Computed values

MACE-MPA-0 (machine-learned potential) predicts that orthorhombic LaScO3 (space group Pnma) has a volume of 13.5 Å³/atom. Measurements on LaScO3 (Pnma) find a volume of 13.31 Å³/atom (diffraction). PET-OMat-S (machine-learned potential) gives Ba1 O6 Sr1 Ti1 V1 (space group Pmmm) a volume of 12.5 Å³/atom. PW91 predicts that Ge1 O8 Si2 Sn1 (space group C2) has a volume of 14.9 Å³/atom. PET-MAD-S 1.6+D3(BJ) (machine-learned potential) predicts that Cd3 Hg1 Mg2 Te6 (space group C2) has a volume of 34.1 Å³/atom. MACE-MPA-0+D3(BJ) (machine-learned potential) predicts that Ga1 In3 O6 (space group R3) has a volume of 12.1 Å³/atom. PW91 predicts that Ga1 In1 O3 (space group R3c) has a volume of 11.5 Å³/atom. In experiments on Ga1 In1 O3 (P63/mmc), the volume is 11.42 Å³/atom (diffraction). MACE-MPA-0 (machine-learned potential) predicts that rhenium (space group P6_3/mmc) has a volume of 15.2 Å³/atom. PET-MAD-S 1.6 (machine-learned potential) gives cinnabar-type mercury(II) selenide a volume of 28.0 Å³/atom. Experimentally, HgSe (F-43m) has a volume of 28.07 Å³/atom (diffraction). SevenNet-l3i5 (machine-learned potential) gives wurtzite indium mononitride (space group P6_3mc) a volume of 16.1 Å³/atom. Experiment gives it a volume of 15.39 Å³/atom (diffraction). PET-MAD-S 1.6 (machine-learned potential) gives Cd2 F1 N1 (space group R-3m) a volume of 14.4 Å³/atom. PET-MAD-S 1.6 (machine-learned potential) predicts that Hf1 N3 Ti2 (space group P-3m1) has a volume of 10.3 Å³/atom. DFT (r2SCAN) predicts that As1 Nb1 P1 Ta1 (space group Cm) has a volume of 16.7 Å³/atom. PET-OMat-S (machine-learned potential) predicts that Ge1 Ni1 Pt1 Si1 (space group P2_1/m) has a volume of 14.7 Å³/atom. rVV10 gives 1T-TiSSe (space group P3m1) a volume of 21.1 Å³/atom. DFT-PBEsol predicts that N4 Na2 P1 Sb1 (space group I-4) has a volume of 13.0 Å³/atom. PET-OMat-S (machine-learned potential) predicts that Pd1 Pt1 Si2 (space group Pmn2_1) has a volume of 15.2 Å³/atom. DFT-PBEsol gives As1 Bi1 Ni2 (space group P-6m2) a volume of 16.4 Å³/atom. DFT-PBEsol gives Sc4AlN5 (space group C2/m) a volume of 10.6 Å³/atom. GFN1-xTB (tight binding) gives Ge3 Si2 Sn1 (space group Cmc2_1) a volume of 24.4 Å³/atom. SCAN predicts that aluminium antimonide (space group F-43m) has a volume of 29.4 Å³/atom. When it is measured, the volume is 28.86 Å³/atom (diffraction). DFT (r2SCAN) predicts that O4 Si1 Sn1 (space group C222_1) has a volume of 16.1 Å³/atom. PET-OMat-S+D3(BJ) (machine-learned potential) gives ZrNCl (space group R-3m) a volume of 17.1 Å³/atom. When it is measured, the volume is 17.29 Å³/atom (diffraction). PET-OMAD-S (machine-learned potential) predicts that Al1 Au3 La1 Sn1 (space group P2/m) has a volume of 20.9 Å³/atom. RPBE gives B2 TiCo (remark: doubtful) a volume of 13.4 Å³/atom.